Calculated properties

DFT (PBEsol) gives OsP$_{4}$ (C222$_{1}$) (in the FeP$_{4}$ lattice) (remark: without LO-TO splitting) a highest phonon wavenumber at q = 0 (without LO–TO splitting) of 629 cm-1.
PET-OMat-S (machine-learned potential) gives ScRhNiZn (F$\bar{4}$3m) (remark: without LO-TO splitting) a highest phonon wavenumber at q = 0 (without LO–TO splitting) of 246 cm-1.
r2SCAN meta-GGA predicts that MgCd2PClI2 (Pm) (at the lattice parameters of MgCd2AsClI2) (remark: without LO-TO splitting) has a highest phonon wavenumber at q = 0 (without LO–TO splitting) of 348 cm-1.
r2SCAN meta-GGA gives Ba$_{3}$V$_{2}$O$_{8}$ (R$\bar{3}$m) (remark: without LO-TO splitting) a highest phonon wavenumber at q = 0 (without LO–TO splitting) of 872 cm-1.
DFT (PBEsol) gives ordered Sn$_{0.125}$Si$_{0.875}$ (Cmm2) (remark: without LO-TO splitting) a highest phonon wavenumber at q = 0 (without LO–TO splitting) of 504 cm-1.
r2SCAN meta-GGA gives MgPb$_{4}$Se$_{5}$ (R3m) (remark: without LO-TO splitting) a highest phonon wavenumber at q = 0 (without LO–TO splitting) of 296 cm-1.
HSE06 hybrid DFT predicts that Y$_{2}$NBi (P4/nmm) ((110) in-plane biaxial strain of +2%, no out-of-plane cell relaxation) (remark: without LO-TO splitting) has a highest phonon wavenumber at q = 0 (without LO–TO splitting) of 496 cm-1.
HSE06 hybrid DFT gives BeZnS$_{2}$ (Pmn2$_{1}$) (remark: without LO-TO splitting) a highest phonon wavenumber at q = 0 (without LO–TO splitting) of 590 cm-1.
PBEsol+D3 gives BSi2P (I-42d) (at 8 GPa) (remark: without LO-TO splitting) a highest phonon wavenumber at q = 0 (without LO–TO splitting) of 841 cm-1.
DFT (PBEsol) predicts that SbNO (P3$_{2}$) (remark: without LO-TO splitting) has a highest phonon wavenumber at q = 0 (without LO–TO splitting) of 825 cm-1.
DFT (PBEsol) gives Cd3Mg2STe4 (Imm2) (remark: without LO-TO splitting) a highest phonon wavenumber at q = 0 (without LO–TO splitting) of 287 cm-1.
r2SCAN meta-GGA predicts that ScAgSe$_{2}$ (R3m) (+1.5% axial strain in the [0001] direction) (remark: without LO-TO splitting) has a highest phonon wavenumber at q = 0 (without LO–TO splitting) of 281 cm-1.
r2SCAN meta-GGA gives CrB-type YSi (Cmcm) (-0.8% uniaxial strain along [100]) (remark: without LO-TO splitting) a highest phonon wavenumber at q = 0 (without LO–TO splitting) of 336 cm-1.
HISS predicts that MgCa3O4 (P-43m) (remark: without LO-TO splitting) has a highest phonon wavenumber at q = 0 (without LO–TO splitting) of 492 cm-1.
HSE06 hybrid DFT gives LaTaO$_{4}$ (I4$_{1}$/a) (under biaxial strain of +3.6% in the (001) plane) (remark: without LO-TO splitting) a highest phonon wavenumber at q = 0 (without LO–TO splitting) of 825 cm-1. As measured, unstrained LaTaO4 (P21/c) has a highest zone-centre phonon of 832 cm⁻¹ (polycrystal, 97.5% dense, infrared reflectivity fit).
HSE12s predicts that MgCd$_{2}$ZnSO$_{3}$ (Pm) (+1.6% axial strain in the [010] direction) (remark: without LO-TO splitting) has a highest phonon wavenumber at q = 0 (without LO–TO splitting) of 540 cm-1.